DFT results

formula, symmetry, system, theory, result, measured
NaHg11Zn5RuO18, P1, -, r²SCAN, ΔEf -0.73 eV/atom, -
Ti4Au4N3, R-3m, -, r²SCAN, G-modulus 65 GPa; Young's modulus 175 GPa, -
otavite (CdCO3), R-3c, -, r²SCAN, volume 11.5 Å³ per atom, volume = 11.39 Å³/atom (diffraction)
Zr3Mo2Si3C, P63/mcm, (21-30) slab, r²SCAN, surface formation energy 2.19 J/m², -
cobalt digermanide (CoGe2), Cmce, -, r²SCAN, volume 14.1 Å³ per atom, -
Cd2In8SnSe3S13, R3m, -, r²SCAN+rVV10, ΔEf -0.74 eV/atom, -
Ba3Ge2O4, R-3m, -, r²SCAN+rVV10, mass density 5.58 g/cm³; formation energy with respect to competing phases 130 meV atom⁻¹; cohesive energy (E_coh) 5.16 eV/atom, -
Ta4PtC3, P63/mmc, (10-12) slab, r²SCAN, electron work function 3.77 eV, -
Sr11YTi8O28, Cm, -, r²SCAN+rVV10, E_surf for the lowest-energy termination of the most easily formed face 0.87 J/m², -
corundum-type indium sesquioxide, R-3c, -, HSE, "electron complexity factor (HSE06) 1; smallest principal electron effective mass (HSE06) 0.21 m0; HSE06 conduction-band effective mass in the heavy-mass direction 0.22 m0; assured n-type complexity factor calculated with the HSE06 hybrid functional 1; assured conduction-band density of states effective mass at the HSE06 level 0.21 m0; minimum vertical separation between the two lowest conduction bands near the CBM (HSE06, up to 5 eV) 4.38 eV", -
HfZr2O6, P42/nmc, (203) slab, r²SCAN, surface formation energy 1.42 J/m², -
W2NiRu, I4/mmm, -, r²SCAN, volume 13.9 Å³ per atom, -
Au2SiS3, C222, (010) surface, r²SCAN+rVV10, E_vac − E_VBM 5.91 eV, -
GeWO4, P213, -, HSE, net spin moment 0.00 Bohr magnetons per atom, -
KWO3F, P21/m, -, r²SCAN, bulk modulus B0 40 GPa, -
Pt3GaSi5, Pmn21, -, r²SCAN, volume 16.2 Å³ per atom, -